WC gives Al<sub>2</sub>CuCo [Fm-3m] (on the lattice of IrCuAl2) (remark: doubtful) a net moment of 0.00 μB/atom.

WC gives MnLiCsTe<sub>2</sub> [I-4m2] (+1.6% biaxial strain in the (001) plane) (remark: not the ground state) a net moment of 1.00 μB/atom.

DFT (r2SCAN) predicts that Mn<sub>2</sub>CaSb<sub>2</sub> [P2<sub>1</sub>/m] (on the lattice of CaMn2Bi2) has a net moment of 1.71 μB/atom.

DFT (r2SCAN) gives gadox [P-3m1] (on the lattice of Er2O2S) a net moment of 2.80 μB/atom.

RS-DDH gives BaNiZnF6 [P312] a net moment of 0.22 μB/atom.

HISS predicts that Tl<sub>2</sub>VF<sub>4</sub> [I4/mmm] (+0.8% biaxial strain in the (001) plane) has a net moment of 0.43 μB/atom.

hybrid DFT (HSE06) gives FeB [Pnma] (on the lattice of VB) a net moment of 1.45 μB/atom. In the lab, unstrained FeB (beta-FeB type, Pnma) shows a saturation moment per atom of 0.55 μB (4 K, magnetometry).

DFT (PBEsol) predicts that AlGaMn [P4<sub>2</sub>/mmc] has a net moment of 0.42 μB/atom.

DFT (r2SCAN) gives NaMoGa2F6 [Fm-3m] a net moment of 0.30 μB/atom.

hybrid DFT (HSE06) predicts that L10 manganese aluminum has a net moment of 1.83 μB/atom.

DFT (r2SCAN) gives Zr2Co2FeNi [C2/m] a net moment of 0.63 μB/atom.

DFT (PBEsol) gives NiCeGe<sub>3</sub> [Fmm2] a net moment of 0.13 μB/atom.